First-principles data

compound & symmetry & system & experiment & functional & remark & result \\
\hline
Zr3Se & Cmcm & +1.5% uniaxial strain along [010] & - & r²SCAN & - & lattice parameter a 3.686 Å; b-axis length 10.47 Å; cell parameter along the c axis 8.690 Å; density 6.982 g cm⁻³; ⟨d$_{NN}$⟩ 2.795 Å; shortest Se nearest-neighbour distance 2.760 Å \\
TiMnCo6 & P4/mmm & - & - & GGA-PBEsol & - & lattice parameter a 3.466 Å; cell parameter along the c axis 6.986 Å; density 9.029 g cm⁻³; ⟨d$_{NN}$⟩ 2.414 Å; shortest Co nearest-neighbour distance 2.402 Å; distance from cobalt to the furthest atom in its first coordination sphere 2.521 Å \\
Pb2In2S3Po2 & P-3m1 & +2.4% biaxial strain in the (0001) plane & - & r²SCAN+rVV10 & - & lattice parameter a 4.293 Å; cell parameter along the c axis 16.34 Å; density 7.377 g cm⁻³; ⟨d$_{NN}$⟩ 2.957 Å; shortest Po nearest-neighbour distance 2.930 Å; distance from polonium to the furthest atom in its first coordination sphere 2.930 Å \\
AlB2-type plutonium diboride & - & +2% uniaxial strain along [0001] & unstrained PuB2 (P6/mmm): a = 3.18, c = 3.9 Å (diffraction); unstrained PuB2 (hexagonal, P6/mmm): density = 12.81 g/cm³ (theoretical density) & GGA-PBEsol & not the ground state & lattice parameter a 3.096 Å; cell parameter along the c axis 4.020 Å; density 13.22 g cm⁻³; ⟨d$_{NN}$⟩ 2.088 Å; shortest Pu nearest-neighbour distance 2.690 Å; distance from plutonium to the furthest atom in its first coordination sphere 2.690 Å \\
monoclinic hafnium oxide & P2$_{1}$/c, No. 14 & - & a = 5.116, b = 5.172, c = 5.295 Å (on the paper's own axes), density = 10.108 g/cm³ (monoclinic, baddeleyite type, 298 K, X-ray density) & GGA-PBEsol & - & lattice parameter a 5.078 Å; b-axis length 5.157 Å; cell parameter along the c axis 5.246 Å; density 10.32 g cm⁻³; ⟨d$_{NN}$⟩ 2.065 Å; β angle of the conventional unit cell 99.65 degrees \\
C$_{6}$H$_{4}$Br$_{2}$O$_{2}$Se & Pc, No. 7 & at 0.5 GPa & C6H4Br2O2Se (Pc): a = 4.015, b = 11.236 Å (120 K, X-ray diffraction, on the paper's own axes) & r²SCAN+D3(BJ) & - & lattice parameter a 3.936 Å; b-axis length 11.01 Å; cell parameter along the c axis 9.666 Å; density 2.894 g cm⁻³; ⟨d$_{NN}$⟩ 1.351 Å; shortest O nearest-neighbour distance 1.353 Å \\
Ti4PbSiN2 & P2/m & - & - & GGA-PBEsol & - & lattice parameter a 5.315 Å; b-axis length 3.029 Å; cell parameter along the c axis 7.118 Å; density 6.960 g cm⁻³; ⟨d$_{NN}$⟩ 2.245 Å; β angle of the conventional unit cell 108.8 degrees \\
LuSe$_{2}$ & Pmmn, No. 59 & -1.5% uniaxial strain along [100] & - & GGA-PBEsol & - & lattice parameter a 3.902 Å; b-axis length 3.996 Å; cell parameter along the c axis 8.097 Å; density 8.759 g cm⁻³; ⟨d$_{NN}$⟩ 2.849 Å; shortest Lu nearest-neighbour distance 2.882 Å \\
Na$_{2}$CuF$_{4}$ & P2$_{1}$/c, No. 14 & -1.2% biaxial strain in the (010) plane & Na2CuF4 (P21/c): a = 3.267 Å (single crystal, single-crystal X-ray diffraction, on the paper's own axes) & r²SCAN & - & lattice parameter a 3.218 Å; b-axis length 9.310 Å; cell parameter along the c axis 5.503 Å; density 3.740 g cm⁻³; ⟨d$_{NN}$⟩ 2.012 Å; shortest F nearest-neighbour distance 1.910 Å \\
LiNa$_{2}$F$_{6}$ & P321, No. 150 & - & - & r²SCAN & - & lattice parameter a 5.868 Å; density 2.783 g cm⁻³; ⟨d$_{NN}$⟩ 2.090 Å \\
Ir8Ni & I4/mmm & +2% biaxial strain in the (110) plane & - & r²SCAN & - & lattice parameter a 8.117 Å; cell parameter along the c axis 3.901 Å; density 20.64 g cm⁻³; ⟨d$_{NN}$⟩ 2.694 Å; shortest Ir nearest-neighbour distance 2.690 Å; distance from iridium to the furthest atom in its first coordination sphere 2.778 Å \\
Al$_{6}$MoO$_{12}$ & R$\bar{3}$, No. 148 & - & - & HSE & - & lattice parameter a 8.574 Å; cell parameter along the c axis 8.027 Å; density 4.385 g cm⁻³; ⟨d$_{NN}$⟩ 1.856 Å \\
TiTaCu5Pt & Pmm2 & - & - & r²SCAN & - & lattice parameter a 2.675 Å; b-axis length 4.397 Å; cell parameter along the c axis 9.246 Å; density 11.33 g cm⁻³; ⟨d$_{NN}$⟩ 2.629 Å; shortest Ta nearest-neighbour distance 2.664 Å \\
Mn2NiO8 & P-3 & spins parallel & - & rev-vdW-DF2 & - & lattice parameter a 4.906 Å; cell parameter along the c axis 6.866 Å; density 3.441 g cm⁻³; ⟨d$_{NN}$⟩ 1.649 Å \\
C$_{2}$H$_{6}$Zn & P2$_{1}$/c, No. 14 & - & a = 7.457 Å (single crystal, 150 K, single-crystal X-ray diffraction, on the paper's own axes) & r²SCAN+rVV10 & - & lattice parameter a 3.826 Å; b-axis length 6.656 Å; cell parameter along the c axis 7.411 Å; density 1.915 g cm⁻³; ⟨d$_{NN}$⟩ 1.187 Å; β angle of the conventional unit cell 118.7 degrees \\
In3Ga2BSb6 & P3m1 & +2% biaxial strain in the (11-20) plane & - & r²SCAN & - & lattice parameter a 4.447 Å; cell parameter along the c axis 22.16 Å; density 5.456 g cm⁻³; ⟨d$_{NN}$⟩ 2.646 Å; shortest In nearest-neighbour distance 2.782 Å; distance from indium to the furthest atom in its first coordination sphere 2.870 Å \\